LuFeBC (Pm, #6) by r2SCAN -> magnetic moment per atom 0.50 μB per atom
lithium strontium molybdenum oxide LiSr3MoO6 (C2/c, #15) by r2SCAN (remark: the magnetic order is undecided) -> maximum local magnetic moment 0.49 Bohr magnetons, saturation magnetisation μ_0M_s 0.08 T, energy change from FM to the most stable non-FM ordering 0.0 meV per magnetic atom
intermetallic WMnIr2 (Pmm2, #25) by r2SCAN -> modulus of elasticity in shear 126 GPa, Young's modulus (Y) 327 GPa
xenotime YPO4 (I41/amd) by HSE06 -> calculated electronic band gap 7.87 eV; vs observed: optical gap 8.55 eV (powder, 7 K, exciton peak in VUV luminescence excitation spectrum)
BaNi2TiO6 (P1) by r2SCAN+U -> calculated direct gap Eg^dir 0.52 eV
As4S5 (P21/m) by HSE06 -> calculated direct gap Eg^dir 2.79 eV
(10-10)-oriented intermetallic Ti2Sn surface (P6_3/mmc, #194) by r2SCAN -> surface formation energy 1.68 J m⁻²
barium tin nitride Ba3Sn3N4 (P-1, #2) by r2SCAN -> maximum local magnetic moment 0.22 Bohr magnetons, saturation magnetisation μ_0M_s 0.00 T, abs(P(EF)) 0.00 %, energy change from FM to the most stable non-FM ordering -40 meV per magnetic atom
Cu2MgGeSe4 (Pc, #7) by r2SCAN+rVV10 -> E_f -0.56 eV/atom
YBe[BO3(OH)](OH) (P2_1, #4) by r2SCAN+rVV10 -> magnetic moment per atom 0.00 μB per atom
MgScV2MoN5 (P6_3mc, #186) by PBEsol -> E_f -1.25 eV/atom
barium vanadium oxide BaV6O16 (P-1, #2) by r2SCAN+U -> density 3.44 g/cm³, decomposition energy (negative if stable) 9 meV/atom
Li4FeNbSi2O9(O2) (Pm) by r2SCAN -> average volume per atom 10.6 Å^3/atom
zirconium lead silicide Zr5Pb3Si (P6_3/mcm, #193), (11-20) slab by r2SCAN -> E_vac − EF 3.99 eV
Bi2Zr2O7 (Fd-3m) by r2SCAN -> density 7.67 g/cm³, decomposition energy (negative if stable) 75 meV/atom, E_coh 5.81 eV/atom
La2GeTe4 (P4/mmm) by r2SCAN+rVV10 -> magnetic moment per atom 0.00 μB per atom